First-principles data

- Ti2Sn (P63/mmc): r2SCAN formation energy -0.38 eV per atom
- AlB2-type MnB2 (P6/mmm), +1.5% uniaxial strain along [1-100], other dimensions held: MS2 density of states within about 0.4 eV of the Fermi level 0.176 states/eV per atom, largest spin moment on one atom 2.844 μB [expt.: unstrained MnB2 (P6/mmm): ordered moment 2.6 μB (for Mn, by neutron diffraction)]
- Hf2SnVO8 (Cmm2, #35): HSE06 calculated band gap 2.84 eV
- Cd3Al2GaSb3Te3 (Cm, #8): HSE06 volume 32.0 Å³ per atom
- La2Pd2GeAs (P-6m2, #187), at a pressure of 2 GPa: PET-OMat-S (machine-learned potential) lowest optical phonon at the zone centre (negative if imaginary) -37.02 cm⁻¹
- La3MnN (P4/mmm, #123): PBEsol+DMFT largest lasting moment of a d shell in the paramagnet 3.552 μB, largest instantaneous moment of a d shell 3.686 μB
- HfTa2NbC4 (Pmmm, #47): PBEsol resistivity at 300 K 23.6 μΩ cm
- Ag4SiGeSe2S4 (Cm, #8): SevenNet-l3i5 (machine-learned potential) transverse speed of sound in a polycrystal 1.590 km/s, elastic Debye temperature 185.6 K
- BaPd2As2 (P4/mmm): rSCAN density of states within about 0.2 eV of the Fermi level 0.330 states/eV per atom
- chalcopyrite LiAlTe2: CAM-B3LYP calculated band gap 5.83 eV
- La2NiCu3 (Pmm2): HSE06 calculated band gap 0.00 eV
- Sc3Hf2ZrRu6 (Immm, #71): PBEsol bulk modulus 187 GPa
- β-cristobalite SiO2 (I-42d, #122), +2% uniaxial deformation along [110], cell otherwise fixed: non-SCC DFTB (tight binding) energy relative to the unstrained cell 0.985 meV/atom, uniaxial stress, positive in tension 1.119 GPa
- Cs2KInCl4 (P2/m, #10): PET-OMAD-S (machine-learned potential) volume 35.4 Å³ per atom
- ScIrRhGa (I-4m2): HSE06 density of states within about 0.4 eV of the Fermi level 0.138 states/eV per atom
- Ta2Ti2MoP5 (P-6m2): AM05 density of states within about 0.2 eV of the Fermi level 0.742 states/eV per atom, spin polarisation near the Fermi level -6.70 %, largest spin moment on one atom 0.078 μB
- BeCd3S4 (I-42m, #121): HSE06 calculated band gap 2.74 eV
- GaAlS2 (Pnma): HSE06 calculated band gap 1.92 eV
- Mg3ZnSe2Te2 (R3m, #160): PET-OMat-S (machine-learned potential) (remark: without LO-TO splitting) highest zone-center phonon frequency 302 cm⁻¹
- CaMg3SnN4 (Cm, #8): r2SCAN volume 13.8 Å³ per atom
- Zn3S2Te (Imm2, #44): PBEsol (remark: doubtful) mean electronic relative permittivity 7.209, mean lattice thermal conductivity at 300 K 15.39 W/(m K), mean lattice thermal conductivity at 300 K with a single isotope of each element 16.62 W/(m K), long-wavelength refractive index (mean over directions) 2.685
- Ba2Ag3Ga (Pmm2, #25): PBEsol volume 27.8 Å³ per atom
- ZnHfS2O (Cc, #9): HSE06 hole mass (harmonic mean over directions) 0.555 m_e, shear modulus (Hill average) 50.99 GPa, Young's modulus (Hill average) 133.3 GPa, highest zone-centre vibration of the computed cell 678.2 cm⁻¹, Poisson's ratio (Hill average) 0.307, longitudinal speed of sound in a polycrystal 5.457 km/s
- BaCu2Si (Pmmn), on the lattice of BaNi2Si: mBEEF calculated band gap 0.00 eV